{"formula": "tungsten ditelluride (WTe2)", "case": "freestanding sheet, +1.6% biaxial strain in its plane", "xc": "GGA-PBE", "remark": "without LO-TO splitting", "highest-frequency Γ mode without LO–TO splitting [cm^-1]": 237}
{"formula": "La2NP", "sg": "R-3m", "case": "+1% biaxial strain in the (0001) plane", "xc": "PET-OMAD-S (machine-learned potential)", "remark": "without LO-TO splitting", "highest-frequency Γ mode without LO–TO splitting [cm^-1]": 396}
{"formula": "SnSi4C5", "sg": "Imm2", "xc": "GGA-PBEsol", "remark": "without LO-TO splitting", "highest-frequency Γ mode without LO–TO splitting [cm^-1]": 863}
{"formula": "MgI2", "case": "sheet", "xc": "GGA-PBEsol", "remark": "without LO-TO splitting", "highest-frequency Γ mode without LO–TO splitting [cm^-1]": 291}
{"formula": "SnSiO4", "sg": "Cmmm", "case": "+6.75% shear strain between [001] and [010]", "xc": "DFT-LDA", "remark": "without LO-TO splitting", "highest-frequency Γ mode without LO–TO splitting [cm^-1]": 850}
{"formula": "rhodium (Rh)", "sg": "P63/mmc", "xc": "AM05", "remark": "without LO-TO splitting", "highest-frequency Γ mode without LO–TO splitting [cm^-1]": 255}
{"formula": "boron nitride (BN)", "sg": "F-43m", "xc": "GGA-PBEsol", "remark": "without LO-TO splitting", "highest-frequency Γ mode without LO–TO splitting [cm^-1]": 1047, "measured": "highest zone-centre phonon 1054 cm⁻¹"}
{"formula": "β-FeSe", "sg": "P4/nmm", "xc": "r2SCAN+rVV10", "remark": "not the ground state; doubtful; without LO-TO splitting", "highest-frequency Γ mode without LO–TO splitting [cm^-1]": 341}
{"formula": "SnCd3Se3Te", "sg": "P3m1", "xc": "GGA-PBEsol", "remark": "without LO-TO splitting", "highest-frequency Γ mode without LO–TO splitting [cm^-1]": 180}
{"formula": "CdK4P2", "sg": "R-3m", "case": "on the lattice of K4ZnP2", "xc": "GGA-PBEsol", "remark": "without LO-TO splitting", "highest-frequency Γ mode without LO–TO splitting [cm^-1]": 366, "measured": "unstrained CdK4P2 (R-3m): highest zone-centre phonon 355 cm⁻¹ (powder, far-infrared absorption)"}
{"formula": "AuCd2Ag4Pd", "sg": "R-3m", "xc": "MACE-MPA-0 (machine-learned potential)", "remark": "without LO-TO splitting", "highest-frequency Γ mode without LO–TO splitting [cm^-1]": 139}
{"formula": "FeSi-type cobalt monosilicide", "case": "+2.4% biaxial strain in the (111) plane", "xc": "r2SCAN meta-GGA", "remark": "without LO-TO splitting", "highest-frequency Γ mode without LO–TO splitting [cm^-1]": 439, "measured": "unstrained CoSi (B20 cubic, P213): highest zone-centre phonon 423.4 cm⁻¹ (single crystal, 40 K, inelastic neutron scattering)"}
{"formula": "SiO2", "sg": "P6322", "case": "+2.4% biaxial strain in the (0001) plane, other dimensions held", "xc": "SevenNet-0+D3(BJ) (machine-learned potential)", "remark": "without LO-TO splitting", "highest-frequency Γ mode without LO–TO splitting [cm^-1]": 1217, "measured": "unstrained SiO2 (rutile (stishovite), P42/mnm): highest zone-centre phonon 967 cm⁻¹ (Raman scattering)"}
{"formula": "aluminum arsenate (AlAsO4)", "sg": "P3221", "xc": "SevenNet-l3i5 (machine-learned potential)", "remark": "without LO-TO splitting", "highest-frequency Γ mode without LO–TO splitting [cm^-1]": 959}
{"formula": "antifluorite magnesium stannide", "xc": "CHGNet 0.3.0 (machine-learned potential)", "remark": "without LO-TO splitting", "highest-frequency Γ mode without LO–TO splitting [cm^-1]": 167, "measured": "highest zone-centre phonon 221 cm⁻¹ (antifluorite, ceramic, 300 K, Raman spectroscopy)"}
{"formula": "hexagonal Na3Bi", "sg": "P63/mmc", "xc": "GGA-PBEsol", "remark": "without LO-TO splitting", "highest-frequency Γ mode without LO–TO splitting [cm^-1]": 185}
{"formula": "Ba2PSbS6", "sg": "Fm-3m", "xc": "PET-OMAD-S (machine-learned potential)", "remark": "without LO-TO splitting", "highest-frequency Γ mode without LO–TO splitting [cm^-1]": 310}
{"formula": "titanium disulfide (TiS2)", "sg": "P-3m1", "case": "+3% biaxial strain in the (0001) plane, other dimensions held", "xc": "r2SCAN+rVV10", "remark": "without LO-TO splitting", "highest-frequency Γ mode without LO–TO splitting [cm^-1]": 351}
{"formula": "PbCuTiO4", "sg": "I4mm", "xc": "SevenNet-0 (machine-learned potential)", "remark": "without LO-TO splitting", "highest-frequency Γ mode without LO–TO splitting [cm^-1]": 640}
{"formula": "SnPbSi6", "sg": "R3m", "xc": "DFT-LDA", "remark": "without LO-TO splitting", "highest-frequency Γ mode without LO–TO splitting [cm^-1]": 450}
{"formula": "Hf3Ta3C4", "sg": "P3m1", "xc": "MACE-MPA-0 (machine-learned potential)", "remark": "without LO-TO splitting", "highest-frequency Γ mode without LO–TO splitting [cm^-1]": 598}
{"formula": "Hf2BaCaO6", "sg": "Amm2", "xc": "SevenNet-l3i5 (machine-learned potential)", "remark": "without LO-TO splitting", "highest-frequency Γ mode without LO–TO splitting [cm^-1]": 769}
{"formula": "aluminum tantalate (AlTaO4)", "sg": "I-4m2", "case": "-1% biaxial strain in the (001) plane", "xc": "GGA-PBE", "remark": "without LO-TO splitting", "highest-frequency Γ mode without LO–TO splitting [cm^-1]": 739}
{"formula": "AlScIn2N4", "sg": "Pm", "xc": "PET-OMat-S (machine-learned potential)", "remark": "without LO-TO splitting", "highest-frequency Γ mode without LO–TO splitting [cm^-1]": 653}
{"formula": "RuSi2", "sg": "Fm-3m", "case": "on the lattice of CoSi2", "xc": "GGA-PBEsol", "remark": "without LO-TO splitting", "highest-frequency Γ mode without LO–TO splitting [cm^-1]": 401}
{"formula": "GaInN2", "sg": "R3m", "xc": "GGA-PBE", "remark": "without LO-TO splitting", "highest-frequency Γ mode without LO–TO splitting [cm^-1]": 621}
{"formula": "PbCl2", "case": "sheet", "xc": "PET-OMat-S (machine-learned potential)", "remark": "without LO-TO splitting", "highest-frequency Γ mode without LO–TO splitting [cm^-1]": 174}
{"formula": "Pt7NiGe3Si5", "sg": "Pm", "xc": "MACE-MPA-0 (machine-learned potential)", "remark": "without LO-TO splitting", "highest-frequency Γ mode without LO–TO splitting [cm^-1]": 362}
{"formula": "In9Co2K", "sg": "P6/mmm", "xc": "PET-MAD-S 1.6 (machine-learned potential)", "remark": "without LO-TO splitting", "highest-frequency Γ mode without LO–TO splitting [cm^-1]": 263}
{"formula": "SbNbO4", "sg": "P21/c", "xc": "GGA-PBEsol", "remark": "without LO-TO splitting", "highest-frequency Γ mode without LO–TO splitting [cm^-1]": 860}
{"formula": "wurtzite silicon carbide", "case": "+1.5% biaxial strain in the (0001) plane, other dimensions held", "xc": "GGA-PBE", "remark": "without LO-TO splitting", "highest-frequency Γ mode without LO–TO splitting [cm^-1]": 812, "measured": "unstrained SiC (3C (zinc blende), F-43m): highest zone-centre phonon 797.5 cm⁻¹ (292 K, FTIR reflectance)"}
{"formula": "PbZrSr2O6", "sg": "P4/mmm", "xc": "MACE-MPA-0 (machine-learned potential)", "remark": "without LO-TO splitting", "highest-frequency Γ mode without LO–TO splitting [cm^-1]": 701}